Task: estimate the HSE06 hybrid DFT result for Ti2Re [P-3m1].
Answer: computed energy gap 0.00 eV

Q: What does r2SCAN meta-GGA give for In2GaSbAs2 [I-4m2, No. 119]?
A: The E_form is -0.30 eV per atom.

Q: What does rMS-RPBEl give for the Zr-Ir-Cu compound Zr4IrCu [Cmmm, No. 65]?
A: The volume per atom is 19.3 A^3/atom.

Q: What does r2SCAN meta-GGA give for cubic aluminum antimonide (+1.5% biaxial strain parallel to (110), zero out-of-plane strain) (remark: without LO-TO splitting)?
A: The highest-frequency Γ mode without LO–TO splitting is 306 cm-1.
In experiments on unstrained AlSb (F-43m), the highest zone-centre phonon is 319 cm⁻¹ (infrared reststrahlen reflectivity).

Q: What does DFT (PBEsol) give for the Ca-Cd-Bi compound Ca2CdBi2 [Cmc21, No. 36] (with the lattice vectors of Sr2CdBi2) (remark: without LO-TO splitting)?
A: The highest-frequency Γ mode without LO–TO splitting is 179 cm-1.

Task: estimate the DFT (PBEsol) result for stannite Cu2ZnSiS4 [I-42m].
Answer: E_form -0.60 eV per atom

Task: estimate the r2SCAN meta-GGA result for TiNb4CN4 [P3m1, No. 156].
Answer: phonon resistivity ρ_ph perpendicular to c at T = 300 K 40.51 μΩ cm, phonon-limited resistivity along the c axis at 300 K 748.5 μΩ cm, electron-phonon interaction constant lambda 0.843 and 300 K electron mean free path 3.929 nm

Q: What does rSCAN give for the Ta-Pt-Al compound TaPtAl [F-43m, No. 216]?
A: The computed energy gap is 0.80 eV.

Q: What does r2SCAN+D3(BJ) give for W2Mo2S7Se [P3m1, No. 156]?
A: The electron band mass is 0.63 m_e.

Task: estimate the PET-OMAD-S (machine-learned potential) result for zinc titanium nitride (ZnTiN2) [I-42d, No. 122].
Answer: Hill shear modulus 54.48 GPa, VRH Young's modulus 147.2 GPa, elastic stiffness coefficient c11 210.7 GPa, elastic stiffness coefficient c12 134.0 GPa, elastic stiffness coefficient c13 143.0 GPa and elastic stiffness coefficient c33 218.9 GPa

Q: What does HSE06 hybrid DFT give for Sr2IrH5 [I4mm] (+3.6% uniaxial strain along [001], other dimensions held)?
A: The nearest-neighbor distance averaged over all atoms is 1.938 Å, the minimum distance from Ir to its nearest neighbors is 1.681 Å and the longest Ir bond length in the first coordination shell is 1.754 Å.

Task: estimate the evGW0@r2SCAN result for ZrSn2S3Se3 [P3m1, No. 156] (uniaxial strain ε = +0.75% along [11-20]).
Answer: computed direct band gap 2.147 eV

Task: estimate the HSE06 hybrid DFT result for the Zr-Ag-Au compound ZrAg2Au [I4/mmm, No. 139].
Answer: volume per atom 18.3 A^3/atom

Q: What does r2SCAN+D3(BJ) give for indium gallium sulfide (InGaS3) [Cmc21, No. 36]?
A: The theoretical density is 4.188 g/cc, the nearest-neighbor distance averaged over all atoms is 2.327 Å, the cell length a is 3.763 Å, the length of lattice vector b is 19.23 Å, the unit-cell edge length c is 6.154 Å and the average nearest-neighbor distance around S (CN = 2) is 2.390 Å.
When it is measured, a = 3.811, b = 19.06, c = 6.194 Å (on the paper's own axes).

Task: estimate the DFT (PBEsol) result for cesium sodium gold oxide (Cs2NaAuO) [P4/mmm, No. 123].
Answer: elastic stiffness coefficient c33 50.82 GPa, elastic stiffness coefficient c44 9.44 GPa, isotropic Poisson ratio (VRH) 0.265, polycrystalline longitudinal elastic wave velocity v_l 2.522 km s⁻¹, v_t (polycrystal) 1.427 km s⁻¹ and Θ_D (elastic) 150.9 K

Q: What does DFT (PBEsol) give for zinc(II) oxide (ZnO) [I4/m, No. 87] (remark: doubtful)?
A: The mean high-frequency relative permittivity is 4.183 and the directionally averaged long-wavelength refractive index is 2.045.
Experimentally, ZnO (P63mc) has a refractive index of 2.1 (at 450 nm). Experimentally, ZnO (wurtzite, P63mc) has an electronic permittivity of 3.7 (298 K).

Q: What does HSE06 hybrid DFT give for silver antimonide (Ag3Sb) [Pmmn, No. 59] ((010) biaxial strain, ε = +2.25%)?
A: The computed energy gap is 0.00 eV.
Measurements on unstrained Ag3Sb (phase not stated) find a band gap of 0 eV (metallic, no gap).

Q: What does rSCAN give for gallium aluminum indium antimonide (GaAlIn2Sb4) [Cm, No. 8] (remark: doubtful: it includes the strain energy of another functional's geometry)?
A: The E_form is -0.24 eV per atom.

Task: estimate the DFT (PBEsol) result for the V-Nb-Mo compound V2NbMo [P4/mmm, No. 123] (with the lattice vectors of V2NbFe).
Answer: near-Fermi-level density of states (DOS, window half-width ≈ 0.2 eV) 1.081 states/eV per atom and mean magnitude of the group velocity on the Fermi surface 4.686 10⁵ m/s

Q: What does r2SCAN meta-GGA give for strontium zinc copper germanide (SrZnCuGe2) [I-4m2, No. 119]?
A: The theoretical density is 6.269 g/cc, the nearest-neighbor distance averaged over all atoms is 2.678 Å, the cell length a is 4.261 Å, the unit-cell edge length c is 10.56 Å and the average Zn-site bond length (4 nearest neighbors) is 2.530 Å.

Q: What does r2SCAN meta-GGA give for tantalum zirconium carbide (Ta2Zr4C3) [P3m1, No. 156]?
A: The E_form is -0.67 eV per atom.

Q: What does HSE06 hybrid DFT give for the Ba-Al compound BaAl5 [P6/mmm, No. 191]?
A: The volume per atom is 23.0 A^3/atom.

Task: estimate the DFT (PBEsol) result for GaAlP2 [P3m1] (remark: without LO-TO splitting).
Answer: highest-frequency Γ mode without LO–TO splitting 436 cm-1

Task: estimate the DSH result for titanium platinum silicide (TiPtSi) [F-43m, No. 216] (at a pressure of 3 GPa).
Answer: computed energy gap 1.55 eV